crystal  space group  system  functional  remark  result  measured
Au2K2RbCsP2  Pm  -  PBEsol  doubtful  mean electronic dielectric constant ε∞ 7.137; polarization-averaged long-wavelength refractive index 2.671  -
HgRbKTe  F-43m  -  HSE06  -  volume per atom 39.1 Å³ per atom  -
rock-salt PbSe  Fm-3m  +4.5% shear strain between [110] and [001]  GFN1-xTB (tight binding)  -  ΔE vs. the undeformed cell 2.696 meV per atom; tangential stress 0.726 GPa  -
Tl3AsSe3  R3m  at 0.5 GPa  HSE03  -  theoretical Eg 1.11 eV  Tl3AsSe3 (R3m) at ambient pressure: band gap = 1.3 eV
NiPt2Mo  P4/mmm  -  PBEsol  -  volume per atom 13.8 Å³ per atom  -
Te4As3PI4  P3m1  -  LDA  -  directionally averaged hole effective mass (harmonic mean) 0.378 m_0; frequency of the highest optical mode at Γ in the computed cell 262.1 1/cm; ΔH_mix relative to TeAsI (P3m1) and TePI (P3m1) 1.659 meV per atom  -
Zn4YMg  P6/mmm  -  HSE06  -  volume per atom 18.8 Å³ per atom  -
Sc4Pd3PtBi4  P-43m  on the lattice of Gd4Pd3PtBi4  PBEsol  without LO-TO splitting  highest phonon wavenumber at q = 0 (without LO–TO splitting) 181 1/cm  -
PtCaAs2O8  C2/m  +1% biaxial strain in the (001) plane  r²SCAN  without LO-TO splitting  highest phonon wavenumber at q = 0 (without LO–TO splitting) 942 1/cm  -
NbFePbSrO6  F-43m  -  r²SCAN  not the ground state  frequency of the highest optical mode at Γ in the computed cell 825.8 1/cm  -
WC-type NbN  -  -2% biaxial strain in the (10-10) plane  r²SCAN  doubtful  electron-phonon coupling constant λ 0.090; electron mean free path at 300 K 26.68 nm  unstrained NbN (phase not stated): electron–phonon coupling constant = 0.95 (femtosecond pump-probe reflectivity)
W5Mo3  I-4m2  -  PET-OMAD-S (machine-learned potential)  -  Voigt–Reuss–Hill shear modulus 109.2 GPa; modulus of elasticity (Hill average) 290.2 GPa; C11 426.7 GPa; C12 214.0 GPa; C13 206.3 GPa; C33 437.6 GPa  -
HgMg3S4  P-43m  +3% biaxial strain in the (110) plane, other dimensions held  vdW-DF-cx  -  theoretical lowest direct bandgap 1.818 eV  -
PdCsBr3  C2/m  +4.5% biaxial strain in the (100) plane  r2SCAN+D3(BJ)-ATM  -  ΔE vs. the undeformed cell 5.894 meV per atom; average in-plane stress (tensile positive) 0.501 GPa  -
ZnLaSi  P4/nmm  -  r²SCAN  -  ΔEf -0.35 eV/atom  -
HfAs2O6F2  P-3m1  on the lattice of HfP2O6F2  TASK  -  theoretical lowest direct bandgap 6.080 eV  -
VTiS4  P2/m  -  PBEsol+SOC  -  density of states N(E) averaged over approximately EF ± 0.4 eV 0.553 states/eV per atom; largest local magnetic moment (spin contribution) 0.743 Bohr magnetons; maximum absolute site-resolved orbital moment m_orb 0.014 Bohr magnetons  -
Zn4InGaO7  P63/mmc  +2.4% biaxial strain in the (0001) plane  r²SCAN  -  static dielectric constant ε0 10.8  -
LiHSe  P-1  on the lattice of InHSe  r2SCAN+D3(BJ)  without LO-TO splitting  highest phonon wavenumber at q = 0 (without LO–TO splitting) 4401 1/cm  -
tetragonal TiPbO3  -  +3% biaxial strain in the (110) plane  HSE06  -  theoretical lowest direct bandgap 4.006 eV; ΔE vs. the undeformed cell 11.34 meV per atom; average in-plane stress (tensile positive) 4.814 GPa  -
SnAgBaNaTe4  I-4  -  r²SCAN  -  electron band mass 0.91 m_0  -
Cu2BaS2  P-3m1  -  PBEsol+D3  -  ΔEf -0.95 eV/atom  -
YNiCuZn  R3m  -  r2SCAN+rVV10  -  ΔEf -0.31 eV/atom  -
Hf2Se3Te  Cm  -  rVV10  -  density of states N(E) averaged over approximately EF ± 0.2 eV 0.088 states/eV per atom; Voigt–Reuss–Hill shear modulus 21.01 GPa; modulus of elasticity (Hill average) 51.82 GPa; Poisson's ratio νH in the Hill approximation 0.233  -
CuNbO3  C2/m  +2% biaxial strain in the (001) plane  r2SCANh  -  volume per atom 14.2 Å³ per atom  unstrained CuNbO3 (C2/m): volume = 13.54 Å³/atom (diffraction)
ZnAu  R-3m  4 + 4 superlattice  PBEsol  -  electrical resistivity at 300 K 7.9 μΩ·cm  ZnAu (Pm-3m): resistivity = 7.9 μΩ cm (298 K)
InFeF6  P-1  -1.5% uniaxial strain along [11-20]  HSE06  -  theoretical Eg 5.11 eV  -
In2Zn2PtPdTi2  P-4m2  -  HISS  -  theoretical Eg 0.00 eV  -
Ca4Po3S  Pm-3m  -  PBEsol  -  theoretical Eg 1.39 eV  -
NbGaO4  C2/m  -1.5% biaxial strain in the (001) plane  r²SCAN  -  ΔE vs. the undeformed cell 6.508 meV per atom; average in-plane stress (tensile positive) -5.671 GPa  -
Cd2Li2RbKO4  Cm  -  MACE-MPA-0 (machine-learned potential)  -  ΔEf -1.38 eV/atom  -
Ag2S3Mo3O16  C2  -  r²SCAN  -  theoretical Eg 2.25 eV  -